Within DFT (PBEsol), RbK3Na2As2(11-20) (space group No. 156) (thickness t = 10.6 Å) is found to have a theoretical smallest direct gap of 0.252 eV.

ordered Mg0.2Zn0.8O(010) (space group No. 71) (thickness t = 8.5 Å) was studied in r2SCAN meta-GGA, where its theoretical smallest direct gap equals 1.796 eV. As measured, Mg0.2Zn0.8O (alloy, Fm-3m) has a smallest direct gap of 4.73 eV (film, abstract says band gap).

Within HSE06 hybrid DFT, CdZn4Se4Te(11-20) (space group No. 160) (thickness t = 6.1 Å) is found to have a theoretical smallest direct gap of 2.625 eV.

ScBiO3(100) (space group No. 62) (thickness t = 8.8 Å) was studied in N12-SX, where its theoretical smallest direct gap equals 3.450 eV.

LiNbO3-type MgTiO3 (space group R3c) was studied in HISS, where its theoretical smallest direct gap equals 6.199 eV and its hole mass (harmonic mean over directions) equals 2.225 m_e. As measured, MgTiO3 (geikielite, R-3) has a band gap of 3.7 eV.

K2CdO2 (space group Pbcn) was studied in r2SCAN meta-GGA, where its theoretical smallest direct gap equals 1.876 eV.

Within mTASK, Cd3Se2Te(010) (space group No. 9) (thickness t = 3.8 Å) is found to have a theoretical smallest direct gap of 3.012 eV.

The (100) surface of Sr2In2O5 (space group C2/m) (19.2 Å film) was studied in HSEsol, where its theoretical smallest direct gap equals 3.211 eV.

Within DFT-LDA, an atomically thin sheet of ordered SnS0.25Se1.75 (space group No. 8) (thickness 1 layer) is found to have a theoretical smallest direct gap of 0.850 eV.

A (001) thin film of Mg2ZnO3 (parent-cubic {100} orientation, thickness of about 13 Å, with replacement of the outermost zinc by mercury) was studied in HSE06 hybrid DFT, where its theoretical smallest direct gap equals 0.947 eV.

Cu2SnSSe2(110) (space group No. 36) (thickness t = 5.9 Å) was studied in HISS, where its theoretical smallest direct gap equals 1.817 eV.

The (001) surface of ZnSb2 (space group P43212) (10.5 Å film) was studied in DFT (PBEsol), where its theoretical smallest direct gap equals 1.136 eV.

Na2InGaSe4(100) (space group No. 82) (thickness t = 13.4 Å) was studied in HSE06 hybrid DFT, where its theoretical smallest direct gap equals 2.285 eV.

MgAl2GeO6(110) (space group No. 15) (thickness t = 12.5 Å) was studied in HISS, where its theoretical smallest direct gap equals 4.547 eV.

KCNSe(010) (space group No. 57) (thickness t = 6.7 Å) was studied in HSE06@PBE, where its theoretical smallest direct gap equals 4.742 eV.

Within HSE06 hybrid DFT, NH4At(110) (space group No. 215) (thickness t = 9.2 Å) is found to have a theoretical smallest direct gap of 3.159 eV.

Within HISS, RbKCd2As2(11-20) (space group No. 164) (thickness t = 9.0 Å) is found to have a theoretical smallest direct gap of 1.540 eV.

A (001) slab of Sr2SiO4 (strontium orthosilicate) (space group No. 70) (thickness t = 9.7 Å) was studied in HISS, where its theoretical smallest direct gap equals 5.758 eV.

alpha-thorium tetrachloride was studied in HISS, where its theoretical smallest direct gap equals 6.204 eV.

CdHg2Zn2Te5(010) (space group No. 160) (thickness t = 8.9 Å) was studied in DFT-LDA, where its theoretical smallest direct gap equals 1.034 eV.

ScIn2GaN4(010) (space group No. 8) (thickness t = 6.4 Å) was studied in HSE06 hybrid DFT, where its theoretical smallest direct gap equals 0.890 eV.

alpha-tellurium dioxide(101) (space group No. 92) (thickness t = 4.1 Å) was studied in HISS, where its theoretical smallest direct gap equals 3.675 eV. When bulk TeO2 (alpha-TeO2 (paratellurite), P41212) is measured, the smallest direct gap is 3.79 eV (powder, diffuse reflectance spectroscopy).

Within DFT (PBEsol), BaN3Cl(010) (space group No. 11) (thickness t = 6.7 Å) is found to have a theoretical smallest direct gap of 4.041 eV.

Pb5SSe3Te(010) (space group No. 8) (thickness t = 8.7 Å) was studied in HISS, where its theoretical smallest direct gap equals 1.964 eV.